tetragonal CrMo4V4 (I4/mmm, No. 139) by r²SCAN -> mean Bader charge (V) 0.55 e, mean Bader charge (Mo) -0.48 e, mean Bader charge (Cr) -0.25 e
monoclinic Rb2H2TeSe (Pm, No. 6) by r2SCAN+rVV10 -> formation energy -0.72 eV/atom
Sc6MnIn2 (P-62m) by r²SCAN -> magnetisation 0.003 T, spin polarisation at Fermi level 65 %
rhombohedral HfGa2MgO6 (R3, No. 146) by r²SCAN -> electron density of states mass 0.39 m_e, effective density of conduction states at 300 K 6e+18 per cm³, distance to the next conduction band 1.80 eV, hole mass 5.2 m_e, hole density of states mass 12 m_e, effective density of valence states at 300 K 1.1e+21 per cm³
monoclinic VU2Tl3Se6 (C2/m, No. 12) by r2SCAN+rVV10 -> net magnetic moment 0.67 μB/atom
KDP (KH2PO4) (I-42d, No. 122) by HSE06 -> calculated least direct gap 7.61 eV, calculated band gap with spin-orbit coupling 7.59 eV; vs observed: band gap 6.95 eV (298 K), band gap 7.6 eV (tetragonal paraelectric)
orthorhombic Ir2CoCr (Pmm2, No. 25) by r²SCAN -> interband ε2 (0.5 eV) 79, interband ε2 (0.75 eV) 58, interband ε2 (1 eV) 52, interband ε2 (1.25 eV) 45, interband ε2 (1.5 eV) 45, interband ε2 (2 eV) 42
tetragonal BiIn3Ba (I4mm, No. 107) by r2SCAN+rVV10 -> plasma frequency 3.83 eV, rms Fermi velocity 6.85 ×10⁵ m/s, resistivity times mean free path 26.4 ×10⁻¹⁶ Ω m², lowest plasma frequency 3.38 eV, highest plasma frequency 4.60 eV, resistivity times mean free path along best axis 19.5 ×10⁻¹⁶ Ω m²
tetragonal IrNiSc2 (P4/mmm, No. 123) by r²SCAN -> interband ε2 (0.5 eV) 56, interband ε2 (0.75 eV) 34, interband ε2 (1 eV) 25, interband ε2 (1.25 eV) 19, interband ε2 (1.5 eV) 15, interband ε2 (2 eV) 8.1
orthorhombic Pd4Sb (Cmmm, No. 65) by r²SCAN -> field gradient Vzz (Sb) -4.48 ×10²¹ V/m², field gradient's asymmetry (Sb) 0.52, quadrupole coupling size (Sb) 58.9 MHz, highest NQR line (Sb) 16.9 MHz
KLi6TaO6 (R-3m) by r²SCAN -> mean electron effective mass 4.40 m_e
monoclinic C14H12Br2HgN2O4 (C2/c, No. 15) by r²SCAN -> r2SCAN gap without the coupling 3.44 eV